Simulation summary

r2SCAN0 predicts that Na2Se2O7 (P-1) has a mean atomic volume of 13.8 Å^3/atom.
DFT-r2SCAN gives AgZrO3 (Im-3) a mean atomic volume of 12.6 Å^3/atom.
DFT-r2SCAN gives Mn6MoO12 (R-3) a mean atomic volume of 10.2 Å^3/atom.
DFT-r2SCAN gives CsSrI3 (Cmcm) a mean atomic volume of 48.5 Å^3/atom.
r2SCAN+rVV10 gives Nb3MnP4 (P63/mmc) a mean atomic volume of 15.6 Å^3/atom.
DFT-r2SCAN predicts that BaMgZnP2 (Pnma) has a mean atomic volume of 22.6 Å^3/atom.
DFT-r2SCAN gives MgSc3GeN5 (P1) a mean atomic volume of 11.5 Å^3/atom.
DFT-r2SCAN gives GaNbO4 (C2/m) a mean atomic volume of 12.4 Å^3/atom. In experiments on GaNbO4 (C2), the volume is 12.59 Å³/atom (diffraction).
DFT-r2SCAN predicts that Ta2Au2Ge (P4/m) has a mean atomic volume of 17.3 Å^3/atom.
DFT-r2SCAN gives LiZn2FeS4 (Pmc21) a mean atomic volume of 19.7 Å^3/atom.
DFT-r2SCAN gives Sr3NiZn2Sb4 (P21/m) (no spin) a mean atomic volume of 27.3 Å^3/atom.
r2SCAN+U gives NiCr2ZrO6 (Pna21) a mean atomic volume of 10.5 Å^3/atom.
r2SCAN+rVV10 predicts that Ni3BiN (Pm-3m) has a mean atomic volume of 12.3 Å^3/atom.
r2SCAN+rVV10 gives Pd2SnBi2 (P21/m) a mean atomic volume of 22.7 Å^3/atom.
DFT-HSE06 predicts that Ac2NiHfSbAsF4 (P3m1) has a mean atomic volume of 18.5 Å^3/atom.
DFT-r2SCAN gives YFeGeSi (Cmcm) a mean atomic volume of 17.5 Å^3/atom.
r2SCAN+rVV10 predicts that zinc-blende CaTe has a mean atomic volume of 43.7 Å^3/atom. Experimentally, CaTe (Fm-3m) has a volume of 31.93 Å³/atom (diffraction).
DFT-r2SCAN predicts that Cs3Rb2Au5 (R-3m) has a mean atomic volume of 45.6 Å^3/atom.
r2SCAN+rVV10 gives Ag2ZnSnS3 (P21) a mean atomic volume of 21.5 Å^3/atom.
r2SCAN+U gives BaPbCr2O5 (P-1) a mean atomic volume of 15.1 Å^3/atom.
DFT-r2SCAN predicts that Ag2HgZnF4 (I-42m) has a mean atomic volume of 17.4 Å^3/atom.
DFT-r2SCAN predicts that K5Ti2F13 (Cm) has a mean atomic volume of 17.1 Å^3/atom.
DFT-r2SCAN predicts that LiAgVO4 (Imma) has a mean atomic volume of 11.5 Å^3/atom.
DFT-r2SCAN gives WMoSi4 (P4/mmm) a mean atomic volume of 13.4 Å^3/atom.